First-principles data

Calculations on the AlBAsSb(11-20) surface (No. 160) (slab thickness = 5.8 Å) with PBE yield an EA of 4.05 eV. Calculations on a neutral Ge vacancy (site 2 of 2) in Si4CGe3 (Amm2) (32-atom cell) with BLYP yield an electronic density of states near the Fermi level (within about 0.4 eV) of 0.183 states/eV per atom. With PBEsol, we obtain for the (010) surface of BaIn2Al2 (Imm2) (4.7 Å film) a surface energy per unit area of 0.77 J m-2. Calculations on Ga3PSb2 (Imm2) with PET-OMat-S (machine-learned potential) yield a ΔHf of -0.20 eV per atom. With PBE+D3(BJ), we obtain for Bi_i[0] in CuBiSCl2 (No. 63) (supercell of 30 atoms) (remark: doubtful) a total spin magnetic moment of the cell of 0.271 μ_B and a highest spin moment of any atom of 0.069 μ_B. With PBE, we obtain for a (010) surface slab of NiCu2 (thickness ≈ 7 Å, Ag substituted for the outermost Cu) (remark: doubtful) an electronic density of states near the Fermi level (within about 0.2 eV) of 0.767 states/eV per atom and a spin polarization ratio near the Fermi energy of -21.15 %. Calculations on FeNi6In (P4/mmm) with vdW-DF2 yield an electronic density of states near the Fermi level (within about 0.4 eV) of 0.774 states/eV per atom, a spin polarization ratio near the Fermi energy of -38.02 % and a highest spin moment of any atom of 2.744 μ_B. With r2SCAN, we obtain for Ti_Sc in cryolite-type Na3ScCl6 (sublattice concentration 1/4) (remark: doubtful: it includes the strain energy of another functional's geometry) a substitution energy of 2.22 eV. Calculations on the (110) surface of TiPdSi (F-43m) (4.1 Å film) with PBEsol yield a surface energy per unit area of 2.06 J m-2. With PBEsol, we obtain for the tetragonal barium dioxide(1 1 0) surface (slab thickness = 10.7 Å) an ionization potential (IP) of 3.20 eV. With PET-MAD-S 1.6 (machine-learned potential), we obtain for Tl3AsSeS2 (No. 8) a Debye temperature ΘD from the average sound velocity of 109.5 K. Experimentally, bulk As2Se3 (phase not stated) has a smallest direct gap of 2.0 eV (single crystal, 300 K, optical absorption). With HSE03, we obtain for a 2D sheet of diarsenic triselenide (No. 12) (4-layer-thick film) a calculated Eg (direct) of 1.010 eV. With PBE, we obtain for the ordered In0.5Al0.25Ga0.25P(0 1 0) surface (No. 8) (slab thickness = 8.1 Å) an ionization potential (IP) of 5.42 eV. Calculations on ordered InTe0.25Se0.25S0.5 (No. 8) with PBE+D3(BJ) yield an electron effective mass m* of 0.10 m_0. When BaTiO3 (Amm2) is measured, a = 3.986, b = 5.674, c = 5.69 Å (diffraction, on the paper's own axes). With LDA, we obtain for BaTiO3 (Amm2) (under +1% of biaxial strain in the (001) plane) an a-axis length of 3.974 angstrom, a b-axis lattice constant of 5.661 angstrom and a c of 5.585 angstrom. Calculations on Hf_Bi in Ge2BiSbTe5 (No. 160) (sublattice concentration 1/4) with r2SCAN+rVV10 yield an a-axis length of 4.227 angstrom, a c of 53.92 angstrom, an avg. dopant–NN distance (6 neighbors) of 2.915 angstrom and a ΔV_atom/V_atom of -0.573 %. Calculations on Pt2Pd2GeSi (Pmmm) with r2SCAN yield an a-axis length of 3.933 angstrom, a b-axis lattice constant of 3.986 angstrom and a c of 6.122 angstrom. With LDA, we obtain for the Li2TaSbN4(0 1 0) surface (No. 12) (slab thickness = 6.1 Å) an average distance from each atom to its closest neighbor of 1.990 angstrom, a height difference between the highest and lowest nuclei in the film of 4.831 angstrom and a shortest interatomic distance of 1.920 angstrom. Calculations on ordered Ga0.5Al0.5Sb (No. 8) with r2SCAN (remark: doubtful: it includes the strain energy of another functional's geometry) yield a ΔHf of -0.24 eV per atom. Calculations on V_Si[0] (next to 2 Co and 2 Ni) in Co3NiSi8 (No. 65) (supercell of 24 atoms) with PBE yield an electronic density of states near the Fermi level (within about 0.4 eV) of 0.382 states/eV per atom. Calculations on Li2Al2SeS3 (Pm) with PBE yield a modulus of rigidity (Hill average) of 17.28 GPa, a Young's modulus E in the Hill approximation of 44.28 GPa, a maximum phonon frequency at Γ (simulation cell) of 551.1 cm⁻¹ and a mixing energy relative to LiAlS2 and LiAlSe2 in the R3m structure of -14.57 meV atom⁻¹. With SevenNet-0 (machine-learned potential), we obtain for the (11-20) surface of InAl2AsSb2 (P3m1) (4.4 Å film) a surface energy per unit area of 0.31 J m-2. With r2SCAN+D3(BJ), we obtain for Cd_Al (site 5 of 8) in ordered AlSe0.625S0.375 (No. 156) (sublattice concentration 1/24) an a-axis length of 3.695 angstrom, a c of 32.24 angstrom, an avg. dopant–NN distance (4 neighbors) of 2.612 angstrom and a ΔV_atom/V_atom of 0.533 %. With PET-OMat-S+D3(BJ) (machine-learned potential), we obtain for Bi_Ge in α-cristobalite germanium(IV) oxide (No. 92) (sublattice concentration 1/8) a substitution energy of 3.29 eV. With PBE, we obtain for the Zr2O2STe(1 0 0) surface (No. 4) (slab thickness = 17.4 Å) an EA of 4.17 eV. Experimentally, SnO (P4/nmm) has an electron affinity of 3.8 eV (printed film about 4 nm thick, UPS). Calculations on a 2D sheet of tetragonal tin(II) oxide (1-layer-thick film) with rev-vdW-DF2 yield an EA of 2.58 eV. With PBE, we obtain for the (11-20) surface of NiAgAl2 (R-3m) (7.0 Å film) (remark: doubtful: it includes the strain energy of another functional's geometry) a surface energy per unit area of 1.18 J m-2. With LDA, we obtain for the WGeSi(1 0 0) surface (No. 63) (slab thickness = 4.6 Å) (remark: doubtful: it includes the strain energy of another functional's geometry) a surface energy per unit area of 2.21 J m-2. With PBE, we obtain for the (110) surface of beta-Y2Si2O7 (C2/m) (16.3 Å film) a surface energy per unit area of 0.91 J m-2. With r2SCAN, we obtain for BaMg14Ga (Amm2) an a-axis length of 10.34 angstrom, a b-axis lattice constant of 6.383 angstrom and a c of 11.76 angstrom. Calculations on a neutral As interstitial in As2Sb2SeTe5 (Cm) (30-atom cell, from the pure elements) with PET-MAD-S 1.6 (machine-learned potential) yield a formation enthalpy of 1.14 eV. Calculations on the ordered InP0.2As0.6Sb0.2(11-20) surface (No. 160) (slab thickness = 8.7 Å) with PBEsol yield an average distance from each atom to its closest neighbor of 2.615 angstrom, a height difference between the highest and lowest nuclei in the film of 7.768 angstrom and a shortest interatomic distance of 2.518 angstrom.